Calculated properties

Q: What does HSEsol give for Bi3SbSeTe5 (space group Pm, monoclinic) (under biaxial strain of -0.5% in the (001) plane)?
A: The theoretical band-gap energy is 0.55 eV.

Q: What does PBEsol give for In6NP3As2 (space group Pm, monoclinic)?
A: The formation energy per atom is -0.10 eV per atom.

Q: What does HSE06 give for Y4FeRuCo2 (space group Pm, monoclinic) (biaxially strained by +1.5% in the (010) plane, cell otherwise fixed) (remark: doubtful: the cell isn't fully relaxed)?
A: The electronic density of states near the Fermi level (within about 0.2 eV) is 0.644 states/eV per atom, the DOS spin polarization near EF is -16.13 %, the maximum local spin moment is 3.080 μB, the strain energy per atom is -0.700 meV/atom and the average in-plane stress (tensile positive) is 1.291 GPa.

Task: estimate the MS1 result for LiAlO2 (space group I-42d) (I-4 order).
Answer: theoretical band-gap energy 5.85 eV

Task: estimate the HSE06 result for HfO2 (space group Pca21, orthorhombic).
Answer: average volume per atom 10.9 Å^3/atom
Experiment gives HfO2 (P21/c) a volume of 11.53 Å³/atom (diffraction).

Task: estimate the r²SCAN result for Cu5Ag5Sn2 (space group Pmmm, orthorhombic) (lattice fixed to that of Ag5Pd5Sn2).
Answer: electronic density of states near the Fermi level (within about 0.4 eV) 0.292 states/eV per atom

Q: What does SevenNet-0 (machine-learned potential) give for Hf4C2AsSe (space group P-6m2)?
A: The GH is 74.10 GPa, the Young's modulus (Voigt–Reuss–Hill average) is 191.9 GPa, the elastic modulus C11 is 238.3 GPa, the elastic modulus C12 is 100.6 GPa, the elastic modulus C13 is 115.7 GPa and the elastic modulus C33 is 266.9 GPa.

Task: estimate the r2SCAN+rVV10 result for WSn2S6 (space group C2/m, monoclinic) (+1% uniaxial deformation along [010]).
Answer: electronic density of states near the Fermi level (within about 0.2 eV) 0.455 states/eV per atom, strain energy per atom 0.619 meV/atom and uniaxial normal stress (compression negative) 1.098 GPa

Q: What does r2SCAN+rVV10 give for Hf4TiSe5Te5 (space group P3m1) (-0.75% uniaxial strain along [1-100])?
A: The mean transverse strain ε_trans is 0.216 %.

Task: estimate the PET-MAD-S 1.6 (machine-learned potential) result for GaSeF (space group P63mc).
Answer: lowest zone-center optical phonon frequency (negative if imaginary) -66.35 cm-1

Task: estimate the r²SCAN result for KMgBiI6 (space group P312) (at 3 GPa).
Answer: average volume per atom 38.0 Å^3/atom

Q: What does PET-OMat-S (machine-learned potential) give for TiPtAl2 (space group P4/mmm, tetragonal)?
A: The bulk modulus is 131 GPa.